wurtzite zinc monoselenide(10-10) slab, 10.4 Å slab by LDA (remark: doubtful: it includes the strain energy of another functional's geometry) → specific surface energy 0.5 J/m²; vs observed: ZnSe (F-43m): surface energy = 0.6 J/m² ((110) face, fracture energy, fracture experiments)
Co5Ag2 [C2/m] by r2SCAN+rVV10 → net magnetization 1.3 μB/atom
beta-gallium monoselenide [P6_3/mmc], isolated sheet, number of layers: 4 by PBE+D3(BJ) → valence band maximum below the vacuum level 5.2 eV; vs observed: GaSe (P-6m2): ionisation energy = 5.4 eV (ultraviolet photoemission in ultrahigh vacuum)
cubic Laves phase Ir2Y, point defect Zr_Y, substituted fraction x = 1/8 by GGA-PBEsol → mean density of states in a window of roughly ±0.4 eV centred on EF 0.745 states/eV per atom
CuCo(11-20) slab [P-6m2], 6.1 Å slab by GGA-PBEsol → mean density of states in a window of roughly ±0.2 eV centred on EF 1.117 states/eV per atom, maximum local spin moment 1.863 μ_B
BAlSbAs [P1] by GGA-PBEsol → length of lattice vector a 7.366 Å, cell parameter along the b axis 7.519 Å, unit-cell parameter c 7.710 Å
ordered Mg0.5Zn0.5O(0 1 0) slab [Cmmm], 11.8 Å slab by PET-OMat-S (machine-learned potential) → specific surface energy 2.9 J/m²
CuAl2-type chromium diantimonide(1 0 1) slab, 10.8 Å slab by r²SCAN → mean density of states in a window of roughly ±0.2 eV centred on EF 0.563 states/eV per atom, spin polarization near the Fermi level 5.91 %, maximum local spin moment 3.405 μ_B
corundum-type gallium sesquioxide, point defect V_Ga^0, in the gallium-rich limit, using a cell of 40 atoms by GGA-PBEsol (remark: doubtful: it includes the strain energy of another functional's geometry) → E_f 10.0 eV
In3Al2PAs4 [Cm], Sn substituting for As (site 1 of 4), 1 in 12 by HSE (remark: doubtful: the k-mesh, or the interpolation on it, may be too coarse) → net μ_spin per cell 0.000 μ_B, maximum local spin moment 0.000 μ_B
RhFeSi [P-62m] by SevenNet-l3i5 (machine-learned potential) → stiffness matrix element C44 64.79 GPa, largest normal-mode wavenumber at the simulation cell's Brillouin-zone center 406.6 1/cm, Voigt-Reuss-Hill Poisson ratio ν_VRH 0.372, vL (polycrystal) 5.427 km s⁻¹, transverse sound velocity vt of the polycrystalline aggregate 2.452 km s⁻¹, θD^el 345.1 K
ordered GaTe0.5Se0.5 [P-3m1], isolated sheet, number of layers: 3 by PBE0@PBE (remark: doubtful) → valence band maximum below the vacuum level 5.4 eV
Al6Ni5Pd(0 0 1) slab [C2/m], 12.3 Å slab by GGA-PBEsol → calculated band-gap energy 0.0 eV
Ir2Sr [I4_1/amd], point defect La_Sr, 12.5% La doping, -1% biaxial strain in the (001) plane by GGA-PBEsol → length of lattice vector a 5.354 Å, unit-cell parameter c 7.748 Å, average distance from the impurity site to the 16 nearest atoms 3.178 Å, atomic volume change ΔΩ/Ω0 0.103 %
beta-Ge3N4 [P63/m], neutral N vacancy (site 1 of 2), 28-atom cell by optB86b-vdW (remark: doubtful) → net μ_spin per cell 0.446 μ_B, maximum local spin moment 0.052 μ_B
Fe2MoB4 [Immm] by SevenNet-0 (machine-learned potential) → cell volume per atom 8 A^3/atom; vs observed: volume = 8.47 Å³/atom (diffraction)
ordered Mg0.5Zn0.5Se(11-20) slab [R3m], 4.1 Å slab by GGA-PBE → EA 3.4 eV
Zr2CS MAX phase [P63/mmc], N substituting for C, 1 in 8 by LDA (remark: doubtful: it includes the strain energy of another functional's geometry) → substitution energy -2.3 eV
boron nitride, (110) slab, approximately 9 Å thick, with Ga on the outermost B sites by LDA → mean density of states in a window of roughly ±0.2 eV centred on EF 0.199 states/eV per atom
elemental cadmium(0 0 1) slab [Fm-3m], 6.8 Å slab by GGA-PBE → work function φ 4.0 eV; vs observed: Cd (P63/mmc): work function = 4 eV (photoelectric)
TlGaSe2 [P-6m2], neutral Tl-on-Ga antisite, 32-atom cell, from the pure elements by PBE+D3(BJ) (remark: doubtful) → E_f 0.7 eV
Al5Co4NbTi2 [Pm] by SevenNet-0 (machine-learned potential) → incompressibility 143 GPa
InSc2N3(10-10) slab [P-3m1], 11.2 Å slab by GGA-PBEsol → calculated lowest direct band-gap energy E_dir 0.401 eV
GaIn4P3As2 [Cm], point defect P_As^0 (site 2 of 2), 30-atom simulation cell by HSE → calculated largest eigenvalue gap in the neighborhood of the Fermi level 0.994 eV, calculated ε(lowest unoccupied) − ε(highest occupied) 0.994 eV
C54 titanium disilicide [Fddd], point defect Mo_Ti, substituted fraction x = 1/12 by GGA-PBEsol → mean density of states in a window of roughly ±0.4 eV centred on EF 0.324 states/eV per atom
Zr4Hf4C3N5 [P1], point defect V_Zr^0 (site 2 of 4), 32-atom simulation cell by r2SCAN+D3(BJ) → mean density of states in a window of roughly ±0.4 eV centred on EF 0.196 states/eV per atom
orthorhombic chromium(III) vanadate(1 1 0) slab, 4.6 Å slab by PET-OMat-S+D3(BJ) (machine-learned potential) → specific surface energy 0.6 J/m²
MoW2Si6 [Fmmm] by rev-vdW-DF2 (remark: doubtful: it includes the strain energy of another functional's geometry) → formation energy from the elements -0.3 eV/atom
Ga3AlIn2Se4S2, isolated sheet by r²SCAN (remark: doubtful) → EA 3.8 eV
Al2PtTa(0 1 0) slab [Pmc2_1], 17.0 Å slab by GGA-PBEsol → work function φ 4.1 eV
gallium monoarsenide, (110) slab, approximately 10 Å thick, with P on the outermost As sites by LDA → valence band maximum below the vacuum level 5.3 eV
Ga2NP [P3m1], neutral P vacancy (site 2 of 3), 36-atom cell by PBE+D3(BJ) → calculated ε(lowest unoccupied) − ε(highest occupied) 0.000 eV